Te$_{2}$MoO$_{9}$ (#65) by PBE -> density 4.529 g/cm³, mean distance to the nearest neighbour 1.920 Å, lattice constant a 7.353 Å, lattice constant b 12.86 Å, lattice constant c 3.840 Å, mean distance from the Te site to its 6 nearest neighbours 1.941 Å
Hf$_{2}$Mo$_{2}$C$_{3}$N (#160) by LDA -> density 11.53 g/cm³, mean distance to the nearest neighbour 2.188 Å, lattice constant a 3.125 Å, lattice constant c 30.61 Å, mean distance from the Mo site to its 6 nearest neighbours 2.188 Å
cubic perovskite cesium magnesium fluoride by r²SCAN -> density 4.823 g/cm³, mean distance to the nearest neighbour 2.271 Å, lattice constant a 4.194 Å, mean distance from the Cs site to its 12 nearest neighbours 2.965 Å
NaAgFBr (R3m) by PBEsol -> density 5.045 g/cm³, mean distance to the nearest neighbour 2.524 Å, lattice constant a 3.803 Å, lattice constant c 18.11 Å, mean distance from the F site to its 6 nearest neighbours 2.519 Å
BaHfO$_{2}$S (#99) by PBE -> density 6.269 g/cm³, mean distance to the nearest neighbour 2.288 Å, lattice constant a 4.040 Å, lattice constant c 6.166 Å, mean distance from the Hf site to its 3 nearest neighbours 2.092 Å
Zn$_{4}$TeO$_{7}$ (#216) by LDA -> density 5.555 g/cm³, mean distance to the nearest neighbour 1.891 Å, mean distance from the Zn site to its 4 nearest neighbours 1.903 Å
HfAgSn (#189) by r²SCAN -> density 10.89 g/cm³, mean distance to the nearest neighbour 2.816 Å, lattice constant a 7.026 Å, lattice constant c 4.335 Å, mean distance from the Hf site to its 15 nearest neighbours 3.296 Å
yttrium fluoride (#221) by PBEsol -> density 2.982 g/cm³, mean distance to the nearest neighbour 2.166 Å, lattice constant a 4.331 Å, mean distance from the Y site to its 6 nearest neighbours 2.166 Å [lab value: YF3 (orthorhombic YF3 type, Pnma): density = 5.069 g/cm³ (X-ray density, X-ray diffraction)]
BiSbS$_{3}$ (#8) by PBE+D3(BJ) -> density 5.877 g/cm³, mean distance to the nearest neighbour 2.581 Å, lattice constant a 14.30 Å, lattice constant b 3.846 Å, lattice constant c 8.794 Å, β of the conventional cell 94.13 °
Sc$_{2}$InGaN$_{4}$ (#65) by PBE -> density 5.931 g/cm³, mean distance to the nearest neighbour 2.210 Å, lattice constant a 6.373 Å, lattice constant b 9.173 Å, lattice constant c 3.165 Å, mean distance from the Ga site to its 6 nearest neighbours 2.196 Å
Na$_{2}$MgSi$_{2}$O$_{6}$ (#148) by PBE -> density 2.707 g/cm³, mean distance to the nearest neighbour 1.783 Å, lattice constant a 5.313 Å, lattice constant c 16.75 Å, mean distance from the Na site to its 3 nearest neighbours 2.391 Å
Ba$_{3}$In$_{2}$O$_{6}$ (#139) by r²SCAN -> density 6.405 g/cm³, mean distance to the nearest neighbour 2.253 Å, lattice constant a 4.203 Å, lattice constant c 21.65 Å, mean distance from the Ba site to its first shell of neighbours 2.737 Å [lab value: a = 4.192, c = 21.689 Å (diffraction)]
AlBP$_{2}$ (#164) by r2SCAN+rVV10 -> density 2.998 g/cm³, mean distance to the nearest neighbour 2.183 Å, lattice constant a 3.193 Å, lattice constant c 12.51 Å, mean distance from the P site to its first shell of neighbours 2.507 Å
Co2NiAl6 (P-3m1) by PBE -> density 4.120 g/cm³, mean distance to the nearest neighbour 2.446 Å, lattice constant a 4.001 Å, lattice constant c 9.842 Å, mean distance from the Al site to its first shell of neighbours 2.578 Å
CaMg (#221) by PBE -> density 1.713 g/cm³, mean distance to the nearest neighbour 3.435 Å
K$_{2}$CuClBr$_{2}$ (#156) by PBE -> density 3.224 g/cm³, mean distance to the nearest neighbour 2.962 Å, lattice constant a 4.303 Å, lattice constant c 10.82 Å, mean distance from the K site to its 6 nearest neighbours 3.232 Å